Simulation summary

Q: What does LDA give for Pb4GeCSn2 (space group P-4m2) (2 + 2 superlattice) (remark: doubtful: it relaxed to a cell whose proportions differ from the given one's by over 8%)?
A: The calculated band gap Eg is 0.00 eV.

Q: What does PET-OMAD-S+D3(BJ) (machine-learned potential) give for bulk Janus 3R-MoSSe?
A: The formation enthalpy is -0.90 eV per atom.

Q: What does PET-OMat-S (machine-learned potential) give for tetragonal CoNiSi2Ge2 (space group P4/mmm, tetragonal) (2 + 2 superlattice)?
A: The elastic constant C44 is 41.53 GPa.

Task: estimate the GFN1-xTB (tight binding) result for wurtzite AlAs.
Answer: volume per atom 21.7 Å³ per atom
In the lab, AlAs (F-43m) shows a volume of 22.67 Å³/atom (diffraction).

Task: estimate the r2SCAN result for trigonal Sn2Ge2S3Se4Te (space group P3m1, trigonal) (2 + 2 superlattice).
Answer: density of electronic states g(E) within roughly 0.4 eV on either side of the Fermi level 0.183 states/eV per atom

Task: estimate the CHGNet 0.3.0+D3(BJ) (machine-learned potential) result for a nanosheet of WSeTe (two layers, turned 180°, Te over Se).
Answer: adhesion energy between the two layers 0.420 J/m2

Q: What does LDA give for a nanosheet of SnZnSe2 (two layers, parallel, Se over Se)?
A: The adhesion energy between the two layers is 0.143 J/m2.

Q: What does r2SCAN give for a nanosheet of InTe (two layers, parallel, Te over Te)?
A: The calculated band gap Eg is 1.55 eV.

Q: What does PBEsol give for monoclinic Sn2Pb2S2SeTe (space group Pm, monoclinic) (4 + 4 superlattice)?
A: The formation enthalpy is -0.41 eV per atom.

Task: estimate the PBEsol result for Y3Si2F (space group P-4m2).
Answer: formation enthalpy -1.15 eV per atom

Q: What does RPBE give for monoclinic Fe2CoNi2 (space group Cm, monoclinic)?
A: The calculated band gap Eg is 0.00 eV.

Q: What does PBE+D3(BJ) give for rhombohedral Mo2TeSSe2 (space group R3m, rhombohedral) (2 + 2 superlattice)?
A: The D_calc is 7.028 g/cc, the average nearest-neighbour interatomic distance is 2.522 Å, the a-axis lattice constant is 3.303 Å, the unit-cell edge length c is 76.46 Å, the mean bond length at the S site for 3-fold coordination is 2.427 Å and the mean bond length at the Te site for 3-fold coordination is 2.699 Å.